- KBiSe2 (R3m, no. 160), pressure: 3 GPa: DD-RSH-CAM calculated band gap 1.89 eV; vs experiment: KBiSe2 (R-3m): optical gap = 1.09 eV (at room temperature, by diffuse reflectance, on a powder)
- ScTaN2 (P63/mmc, no. 194): TM calculated band gap 0.00 eV
- MgHgSe2 (R-3m, no. 166): HSE06 hybrid DFT calculated band gap 1.73 eV
- Mg3Ga2O6 (R3m, no. 160), -2.4% equibiaxial strain in (0001), other strain components zero: evGW0@r2SCAN calculated band gap 5.37 eV